Simulation summary

[LDA] ordered In0.5Al0.5N (space group P3m1), uniaxial strain ∥ [0001]: -3%: hole mass (harmonic mean over directions) = 0.503 m_e
[rigid-ion Morse (force field)] Sr3ZrTi2O9 (space group Cmmm), under biaxial strain of -2.25% in the (001) plane: volume = 12.5 Å³ per atom
[PET-MAD-S 1.6 (machine-learned potential)] Hf2PtNiGe2 (space group P-4m2), under biaxial strain of +2% in the (001) plane (remark: without LO-TO splitting): top optical phonon = 231 cm⁻¹
[PET-OMAD-S (machine-learned potential)] C15 MgZn2 (space group Fd-3m), -3% (001) biaxial strain, out-of-plane dimension fixed: energy relative to the unstrained cell = 15.16 meV/atom, mean in-plane stress, positive in tension = -5.480 GPa
[GGA-PBE] ZrSi3C2Ge2 (space group P3m1), at a pressure of 4 GPa: density of states within about 0.2 eV of the Fermi level = 0.293 states/eV per atom
[r2SCAN+rVV10] AgCuAl (space group C2/m): density of states within about 0.2 eV of the Fermi level = 0.228 states/eV per atom
[GGA-PBEsol] Ta3AlC2 (space group P63/mmc), +1.5% biaxial strain in the (10-10) plane: volume = 13.4 Å³ per atom [measured: unstrained Ta3AlC2 (P63/mmc): volume = 13.32 Å³/atom (293 K, diffraction)]
[AM05] InHgO (space group P4/mmm): volume = 18.9 Å³ per atom
[PET-OMat-S (machine-learned potential)] ordered Sn0.2Si0.8C (space group I-4): elastic constant C44 = 197.9 GPa, Poisson's ratio (Hill average) = 0.174, Vickers hardness (empirical estimate) = 23.38 GPa, longitudinal speed of sound in a polycrystal = 9.652 km/s, transverse speed of sound in a polycrystal = 6.061 km/s, elastic Debye temperature = 881.0 K
[GGA-PBEsol] Ni3Cu3Sn2 (space group Amm2), under biaxial strain of +2.4% in the (001) plane: lattice constant a = 4.348 Å, lattice constant b = 5.482 Å, lattice constant c = 8.981 Å, density = 9.374 g/cm³, mean distance to the nearest neighbour = 2.542 Å, shortest distance from Cu to its first shell of neighbours = 2.492 Å
[LDA] TiSiC2 (space group P6_3mc): volume = 11.3 Å³ per atom
[GGA-PBEsol] CsRbBi2F8 (space group P2/m), under biaxial strain of -1% in the (010) plane: longest distance from F to its first shell of neighbours = 2.567 Å, strain normal to the (010) plane = 0.905 %
[PBE+D3(BJ)] InVSe4 (space group P2/m): net moment = 0.07 μB per atom
[PET-OMat-S (machine-learned potential)] ordered NiSi0.25Ge0.75 (space group Cm), uniaxial strain ∥ [100]: -1.6%: volume = 13.2 Å³ per atom
[GGA-PBE] Mn6IrFeN2 (space group Fm-3m): density of states within about 0.2 eV of the Fermi level = 1.246 states/eV per atom, spin polarisation near the Fermi level = 11.04 %
[PBE+U] ZnGeVO4 (space group Pnma): volume = 12.0 Å³ per atom
[MACE-MPA-0 (machine-learned potential)] ZrSiC2 (space group P6_3mc), uniaxial strain ∥ [0001]: -0.75%: energy relative to the unstrained cell = 0.459 meV/atom, uniaxial stress, positive in tension = -1.479 GPa
[LDA] AsSbSeTe2 (space group C2/m): energy of formation = -0.11 eV per atom
[rSCAN] C, freestanding sheet, uniaxial ΔL/L0 = -0.5% along the in-plane direction orthogonal to a shortest lattice vector: work function = 4.31 eV
[SevenNet-l3i5 (machine-learned potential)] NbO2, sheet: mean in-plane Young's modulus of the sheet = 99.12 N/m
[PBE+D3(BJ)] ordered In0.75Ga0.25Se (space group P3m1): elastic constant C13 = 11.35 GPa, elastic constant C33 = 37.54 GPa, elastic constant C44 = 8.52 GPa
[BLYP] Au2CuSn3 (space group C2/m), -3.6% (100) biaxial strain, out-of-plane dimension fixed: theoretical band gap = 0.00 eV
[MACE-MPA-0 (machine-learned potential)] PbHg3SeTe3 (space group P4/mmm): elastic constant C44 = 11.21 GPa
[GGA-PBE] IrNi3Ge2Si2 (space group Pm): energy of formation = -0.43 eV per atom